HSE12s gives Cl2CrF4La in I4/mmm, No. 139 (-1% biaxial strain in the (001) plane) a calculated bandgap energy of 4.76 eV. DFT (PBEsol) predicts that As2O6U in P-3m1, No. 164 has a calculated bandgap energy of 1.40 eV. DFT (PBEsol) gives Ga2Li2S6Si in Cc, No. 9 a calculated bandgap energy of 2.41 eV. HSE06+D3 gives C18H12F4 in P-1, No. 2 (-2% uniaxial strain along [010]) a calculated bandgap energy of 2.34 eV. r2SCANh predicts that Ag2CdSnSe2Te2 in C2 has a calculated bandgap energy of 0.68 eV. HISS gives columbium carbide in Immm, No. 71 (on the lattice of NbB) a calculated bandgap energy of 0.00 eV. Measurements on unstrained NbC (Fm-3m) find a band gap of 0 eV (a metal, no gap). hybrid DFT (HSE06) gives HgInPdPt in Pmmm, No. 47 a calculated bandgap energy of 0.00 eV. RS-DDH gives C16H6Cl2N4 in P2_1/c, No. 14 (at 2 GPa) a calculated bandgap energy of 2.53 eV. hybrid DFT (HSE06) gives Se2SnSr in Pmc2_1, No. 26 a calculated bandgap energy of 0.56 eV. vdW-DF-cx predicts that AgCd2MgTe4 in Ama2, No. 40 (on the lattice of MgAgZn2Te4) has a calculated bandgap energy of 0.00 eV. hybrid DFT (HSE06) predicts that Mg6SeTe5 in C2/m, No. 12 has a calculated bandgap energy of 1.18 eV. DFT (LDA) predicts that BiHf4Pd4Sb3 in Fmm2, No. 42 (on the lattice of Hf4Ni4BiSb3) has a calculated bandgap energy of 0.00 eV. DFT (PBEsol) predicts that Pt3VZn2 in P4/mmm, No. 123 (-1.6% biaxial strain in the (001) plane) has a calculated bandgap energy of 0.00 eV. DD-r2SCANH predicts that Cl6GaLu in C2, No. 5 (on the lattice of InGaCl6) has a calculated bandgap energy of 6.67 eV. DFT (PBEsol) gives AgAl3Ti in P3m1, No. 156 (at 20 GPa) a calculated bandgap energy of 0.00 eV. HSE12 predicts that ClO3RbU in P2_1/m, No. 11 has a calculated bandgap energy of 4.40 eV. rev-vdW-DF2 predicts that Ti8W in I4/mmm, No. 139 (on the lattice of V8W) has a calculated bandgap energy of 0.00 eV. DFT (r2SCAN) gives GePt4Te5 in R-3m, No. 166 (+2.4% biaxial strain in the (11-20) plane) a calculated bandgap energy of 0.00 eV. r2SCAN+D3(BJ) predicts that F6Li2MgZn in P4/mmm, No. 123 has a calculated bandgap energy of 4.12 eV. HSE03 gives Cu2ZnSnS4 in I-42m (+2.25% uniaxial strain along [110]) a calculated bandgap energy of 1.02 eV. hybrid DFT (HSE06) predicts that Ba2LaNbO6 in C2/m, No. 12 (-3% uniaxial strain along [010]) has a calculated bandgap energy of 4.65 eV. DFT (r2SCAN) predicts that NaLi2Y3S6 in C2/m has a calculated bandgap energy of 2.54 eV. hybrid DFT (HSE06) predicts that In3GaPAs3 in P3m1 has a calculated bandgap energy of 0.58 eV. hybrid DFT (HSE06) predicts that Al4CdIn2La in P4/mmm, No. 123 (+3% uniaxial strain along [110]) has a calculated bandgap energy of 0.00 eV. DFT (r2SCAN) predicts that TaCoPtAl5 in Pmm2 (on the lattice of TaCoNiAl5) has a calculated bandgap energy of 0.00 eV. HSE06+D3(BJ) predicts that Hf3S4SeTe in P3m1, No. 156 (+1.6% biaxial strain in the (0001) plane, other dimensions held) has a calculated bandgap energy of 0.00 eV. hybrid DFT (HSE06) predicts that MoCl4 in Cmmm (remark: doubtful) has a calculated bandgap energy of 1.08 eV. hybrid DFT (HSE06) gives AlHfZr in P6_3/mmc, No. 194 a calculated bandgap energy of 0.00 eV. HSE03 predicts that MoReS2Te2 in Cm (+1.2% shear strain between [001] and [010]) has a calculated bandgap energy of 0.00 eV. hybrid DFT (HSE06) gives GeMn2Rh3 in P-3m1, No. 164 a calculated bandgap energy of 0.00 eV. hybrid DFT (HSE06) gives AlTaTi2 in P4/mmm, No. 123 a calculated bandgap energy of 0.00 eV. DFT (r2SCAN) predicts that CdHg4Se2Te3 in C2/m, No. 12 (at 6 GPa) has a calculated bandgap energy of 0.00 eV.